r2SCAN+D3(BJ) run on K2GeSe3 (P-1), Ag substituting for K (site 1 of 2), 1 in 12 finished: calculated largest E_g near the Fermi energy = 1.776 eV, calculated energy gap between occupied and unoccupied states = 1.776 eV
HISS run on stannite Cu2CdSnTe4 finished: calculated largest E_g near the Fermi energy = 1.148 eV, calculated energy gap between occupied and unoccupied states = 1.148 eV
optB86b-vdW+U run on Ti3Ni4As4 (I-42m, no. 121), Sn substituting for As (site 2 of 2), 1-in-12 replacement (remark: doubtful: the moment doesn't fit the electron count, so bands are partly filled on this k-mesh) finished: calculated largest E_g near the Fermi energy = 0.366 eV, calculated energy gap between occupied and unoccupied states = 0.000 eV
HSE06 hybrid DFT run on In4Al4As3Sb5 (Cm, no. 8), neutral Sb antisite on the As site (site 1 of 2), 32-atom simulation cell finished: calculated largest E_g near the Fermi energy = 0.963 eV, calculated energy gap between occupied and unoccupied states = 0.963 eV
TASK run on SrY2Te4 (P2/m, no. 10) finished: calculated largest E_g near the Fermi energy = 1.822 eV, calculated energy gap between occupied and unoccupied states = 1.822 eV
HSE06 hybrid DFT run on Ag6TeO6 (R-3) finished: calculated largest E_g near the Fermi energy = 1.206 eV, calculated energy gap between occupied and unoccupied states = 1.206 eV
r2SCAN meta-GGA run on La2TaN3O (Immm), neutral Ta interstitial, 35-atom cell finished: calculated largest E_g near the Fermi energy = 0.939 eV, calculated energy gap between occupied and unoccupied states = 0.000 eV
DFT (PBEsol) run on 4H-silicon carbide (P6_3mc, no. 186), As substituting for C (site 2 of 2), x_As = 2.78% finished: calculated largest E_g near the Fermi energy = 1.885 eV, calculated energy gap between occupied and unoccupied states = 0.000 eV; vs experiment: undoped SiC (4H, P63mc): band gap 3.26 eV (300 K)
DFT (PBEsol) run on AgAlO2 (silver aluminate) (P6_3/mmc, no. 194), Pd substituting for Al, 1-in-8 replacement finished: calculated largest E_g near the Fermi energy = 0.930 eV, calculated energy gap between occupied and unoccupied states = 0.000 eV; vs experiment: undoped AgAlO2 (Pna21): band gap 2.95 eV (powder)
HSE06 hybrid DFT run on BaRuO4F (C2/m, no. 12), N substituting for O (site 3 of 3), 1-in-16 replacement (remark: doubtful) finished: calculated largest E_g near the Fermi energy = 1.526 eV
M06-SX run on CoPbO6At (P312, no. 149) (remark: doubtful) finished: calculated largest E_g near the Fermi energy = 1.525 eV
HSE06 hybrid DFT run on YTlSSe (P6_3mc, no. 186), P substituting for Se, 1-in-8 replacement finished: calculated largest E_g near the Fermi energy = 1.699 eV, calculated energy gap between occupied and unoccupied states = 0.000 eV
HSE06 hybrid DFT run on rutile SnO2 (P42/mnm), Zr substituting for Sn, 12.5% Zr finished: calculated largest E_g near the Fermi energy = 3.356 eV, calculated energy gap between occupied and unoccupied states = 3.356 eV; vs experiment: undoped SnO2 (rutile, P42/mnm): band gap 3.6 eV (direct, low temperature)
HSE06 hybrid DFT run on Ag2ZnCl4 (I-4, no. 82), neutral Ag antisite on the Zn site, 35-atom simulation cell finished: calculated largest E_g near the Fermi energy = 3.024 eV, calculated energy gap between occupied and unoccupied states = 0.469 eV, total spin magnetic moment of the cell = 1 Bohr magnetons, maximum site-projected spin moment = 0.264 Bohr magnetons
HSE06 hybrid DFT run on ordered In0.8Al0.2N (Cm, no. 8) finished: calculated largest E_g near the Fermi energy = 1.113 eV, calculated energy gap between occupied and unoccupied states = 1.113 eV
HSE06 hybrid DFT run on YScAs2O8 (I-4m2, no. 119), neutral As antisite on the Sc site, 48-atom simulation cell finished: calculated largest E_g near the Fermi energy = 5.720 eV, calculated energy gap between occupied and unoccupied states = 5.720 eV
evGW@r2SCAN run on Al2BP2As (P3m1, no. 156) finished: calculated largest E_g near the Fermi energy = 2.002 eV, calculated energy gap between occupied and unoccupied states = 2.002 eV
HSE06 hybrid DFT run on NbVO5 (Pnma), Hf substituting for Nb, 1 in 4 finished: calculated largest E_g near the Fermi energy = 1.752 eV, calculated energy gap between occupied and unoccupied states = 0.000 eV, total spin magnetic moment of the cell = 1 Bohr magnetons, maximum site-projected spin moment = 0.248 Bohr magnetons
DD-RSH-CAM run on Y2ScInN4 (Pmm2, no. 25), As substituting for N (next to 3 In, 2 Sc and 1 Y), 1-in-16 replacement finished: calculated largest E_g near the Fermi energy = 1.277 eV, calculated energy gap between occupied and unoccupied states = 1.277 eV
DFT (PBEsol) run on YScIn2N4 (P21/m), neutral Sc-on-Y antisite, 32-atom cell finished: calculated largest E_g near the Fermi energy = 1.192 eV, calculated energy gap between occupied and unoccupied states = 1.192 eV
HSE06 hybrid DFT run on ordered GaAs0.5Sb0.5 (P1, no. 1), Ge substituting for Ga (site 8 of 8), 1-in-16 replacement finished: calculated largest E_g near the Fermi energy = 0.498 eV, calculated energy gap between occupied and unoccupied states = 0.000 eV; vs experiment: undoped GaAs0.5Sb0.5 (alloy, F-43m): band gap 0.81 eV
DD-r2SCANH run on zircon-type yttrium orthovanadate finished: calculated largest E_g near the Fermi energy = 5.562 eV, calculated energy gap between occupied and unoccupied states = 5.562 eV; vs experiment: band gap 3.8 eV (zircon, single crystal, optical absorption and reflectance)
DFT-LDA run on K2SiAs2 (Ibam) finished: calculated largest E_g near the Fermi energy = 0.871 eV, calculated energy gap between occupied and unoccupied states = 0.871 eV
HSE06+D3(BJ) run on CuC2N3 (Cmcm) finished: calculated largest E_g near the Fermi energy = 3.452 eV, calculated energy gap between occupied and unoccupied states = 3.452 eV